Task: estimate the SevenNet-0+D3(BJ) (machine-learned potential) result for Li2SnO3 [Cmc21].
Answer: volume 12.0 Å³/atom

Task: estimate the PET-OMat-S (machine-learned potential) result for tetragonal Al3Co4Cu [P4mm].
Answer: volume 12.2 Å³/atom

Task: estimate the DFT-PBEsol result for orthorhombic AuHgSc [Cmcm].
Answer: volume 19.2 Å³/atom

Task: estimate the HSE12 result for tetragonal AlMo4Ti5 [P4/mmm].
Answer: volume 15.8 Å³/atom

Q: What does DFT-PBEsol give for BSc3N4 [Imm2]?
A: The volume is 12.1 Å³/atom.

Task: estimate the DFT-r2SCAN result for monoclinic Fe3Ni7 [C2/m] ((001) plane strained biaxially by +3%).
Answer: volume 11.4 Å³/atom

Q: What does DFT-r2SCAN give for AuSi2 [Pbca]?
A: The volume is 17.5 Å³/atom.

Task: estimate the DFT-HSE06 result for tetragonal AgIn2LiSe4 [I-4].
Answer: volume 27.3 Å³/atom

Q: What does DFT-r2SCAN give for monoclinic HfO8Sn3 [P2] (at p = 6 GPa)?
A: The volume is 11.6 Å³/atom.

Q: What does PET-MAD-S 1.6 (machine-learned potential) give for tetragonal Al3Bi3Pd [I4mm]?
A: The volume is 22.4 Å³/atom.

Q: What does DFT-HSE06 give for hexagonal AlGeMn6 [P-6m2] (remark: not the ground state)?
A: The volume is 16.6 Å³/atom.

Task: estimate the DFT-r2SCAN result for U2Co3Si [P63/mmc] (+2.4% biaxial strain in the (0001) plane) (remark: doubtful).
Answer: volume 14.5 Å³/atom

Q: What does DFT-PBEsol give for Mg2HgZnSe4 [R3m]?
A: The volume is 25.9 Å³/atom.

Q: What does DFT-HSE06 give for KGaSiS4 [I-4] (I-4 order with 33% unlike pairs)?
A: The volume is 26.2 Å³/atom.

Task: estimate the PET-OMAD-S (machine-learned potential) result for orthorhombic Al5GePd3Ru3 [Cmm2].
Answer: volume 13.6 Å³/atom

Q: What does r2SCAN+D3(BJ) give for hexagonal AlGaSb2 [P63mc]?
A: The volume is 27.6 Å³/atom.

Task: estimate the DFT-PBEsol result for tetragonal AlCuW [I4mm].
Answer: volume 13.9 Å³/atom

Q: What does PET-OMAD-S (machine-learned potential) give for rock-salt HgS [Fm-3m]?
A: The volume is 20.2 Å³/atom.
As measured, HgS (F-43m) has a volume of 25.05 Å³/atom (diffraction).

Q: What does DFT-r2SCAN give for triclinic GeLi2Te3 [P1]?
A: The volume is 29.5 Å³/atom.

Q: What does vdW-DF3-opt1 give for tetragonal I [I4/mmm]?
A: The volume is 37.6 Å³/atom.
Experimentally, I (Cmce) has a volume of 42.63 Å³/atom (diffraction).

Task: estimate the DFT-r2SCAN result for orthorhombic Ag3Cu3Ti2 [Pmm2] ((001) plane strained biaxially by +1.2%).
Answer: volume 15.1 Å³/atom

Q: What does DFT-PBEsol give for tetragonal Ga2HgNiSr [P4/mmm]?
A: The volume is 21.2 Å³/atom.

Q: What does DFT-r2SCAN give for Ta3Cr5 [Cmmm] (-1.5% uniaxial strain along [010])?
A: The volume is 13.8 Å³/atom.

Task: estimate the rev-vdW-DF2 result for monoclinic ISe2 [C2/m].
Answer: volume 31.0 Å³/atom

Q: What does SevenNet-0 (machine-learned potential) give for BaSrSn4 [P2/m]?
A: The volume is 34.9 Å³/atom.

Q: What does DFT-r2SCAN give for hexagonal KO2Y [P63/mmc] (at p = 10 GPa)?
A: The volume is 14.6 Å³/atom.

Q: What does PET-OMat-S (machine-learned potential) give for tetragonal CoSn5U [P4/mmm]?
A: The volume is 22.9 Å³/atom.

Task: estimate the DFT-r2SCAN result for Ag5Sn [Amm2].
Answer: volume 18.5 Å³/atom

Q: What does vdW-DF3-opt2 give for hexagonal GePdTi [P-62m]?
A: The volume is 15.5 Å³/atom.
When GePdTi (P-62m) is measured, the volume is 15.52 Å³/atom (293 K, diffraction).

Q: What does DFT-r2SCAN give for tetragonal AgBi2Ca [P4/nmm]?
A: The volume is 27.4 Å³/atom.

Task: estimate the PET-OMAD-S (machine-learned potential) result for Ag10Te4SeS [C2] (at 3 GPa).
Answer: volume 22.8 Å³/atom

Task: estimate the PET-MAD-S 1.6 (machine-learned potential) result for rhombohedral AgAu2In2Sn [R3m] ((0001) plane strained biaxially by -2.4%).
Answer: volume 22.6 Å³/atom